Calculated properties

Ca2Eu2As2O (Cmm2), 2/2 SL / SevenNet-0 (machine-learned potential) / mean atomic volume: 24.5 A^3/atom
VCrB2 (Amm2), 1/1 SL / PET-OMat-S (machine-learned potential) / mean atomic volume: 8.7 A^3/atom
ZrTiTe2 (P-6m2), 3/3 SL / PET-MAD-S 1.6 (machine-learned potential) / mean atomic volume: 22.9 A^3/atom
BaSe2Te (P-421m) / HSE / mean atomic volume: 30.0 A^3/atom
alpha-MnSe / r²SCAN (remark: not the ground state) / mean atomic volume: 20.5 A^3/atom [experiment: volume 20.66 Å³/atom (diffraction)]
Au4In4SnBi (P3m1), 2 + 2 superlattice / SevenNet-l3i5 (machine-learned potential) / mean atomic volume: 25.8 A^3/atom
ZrTiSi2O8 (Pmma), 2/2 SL / GGA-PBEsol / mean atomic volume: 10.3 A^3/atom
V3Cr3Sn2 (R-3), 2/2 SL / r²SCAN / mean atomic volume: 14.1 A^3/atom
Ba2ScBiN6 (P4/mmm), 2 + 2 superlattice / r²SCAN / mean atomic volume: 16.2 A^3/atom
Pd2AlSn (Pmc21), 1 + 1 superlattice / MACE-MPA-0 (machine-learned potential) / mean atomic volume: 17.9 A^3/atom
Re2S2SeTe (P3m1) / r²SCAN+D3(BJ) / mean atomic volume: 19.9 A^3/atom
CaLaSe2 (P4/mmm) / PET-OMAD-S (machine-learned potential) / mean atomic volume: 26.4 A^3/atom
MgCdSe2 (P4/mmm) / r²SCAN / mean atomic volume: 21.9 A^3/atom
LiCuAl2S4 (I-4) / PET-OMat-S (machine-learned potential) / mean atomic volume: 19.2 A^3/atom
SiSe2 (I-42d) / CAM-B3LYP / mean atomic volume: 27.4 A^3/atom [experiment: SiSe2 (Ibam): volume 28.25 Å³/atom (diffraction)]
ZrNiAuAl (P-3m1) / r²SCAN / mean atomic volume: 16.5 A^3/atom
Zr2TeSeS2 (P2/m), 2/2 SL / vdW-DF3-opt1 / mean atomic volume: 24.9 A^3/atom
CsAlBiH (P3m1) / TPSS / mean atomic volume: 30.9 A^3/atom
MnFeB (P4/mbm), 1/1 SL / PET-OMat-S (machine-learned potential) / mean atomic volume: 8.9 A^3/atom
Hf2ZrTiC2Si2 (P1), 2 + 2 superlattice / r²SCAN / mean atomic volume: 14.8 A^3/atom
tetragonal zircon BiVO4 (I41/amd) / HSE / mean atomic volume: 14.3 A^3/atom [experiment: volume 14.63 Å³/atom (diffraction)]
La2FeRuAl6 (P4/mmm), 2/2 SL / N12 / mean atomic volume: 19.4 A^3/atom
Ti2GaGe (P63/mmc) / r²SCAN / mean atomic volume: 17.7 A^3/atom
MoPtSi (Pnma) / HISS / mean atomic volume: 14.1 A^3/atom
L12 TiPd3 (Pm-3m) / r²SCAN / mean atomic volume: 14.7 A^3/atom [experiment: volume 13.94 Å³/atom (diffraction)]
CdAlPd2 (Fm-3m) / HSE / mean atomic volume: 15.7 A^3/atom
MnCr (P4/mmm), 3 + 3 superlattice / GGA-PBEsol / mean atomic volume: 10.8 A^3/atom
Cu2AlB2 (Cmmm) / PET-OMat-S (machine-learned potential) / mean atomic volume: 10.6 A^3/atom
Hf2Fe2Ir2AlGa (P-4m2), 2/2 SL / PET-OMat-S (machine-learned potential) / mean atomic volume: 14.8 A^3/atom
MgHfNbC (P2/c), 2/2 SL / r²SCAN+SOC / mean atomic volume: 16.9 A^3/atom
MgZnS2 (P3m1), 1/1 SL / BLYP+U / mean atomic volume: 22.6 A^3/atom
HfTiZr2S2Se6 (Pm), 1 + 1 superlattice / LDA / mean atomic volume: 21.8 A^3/atom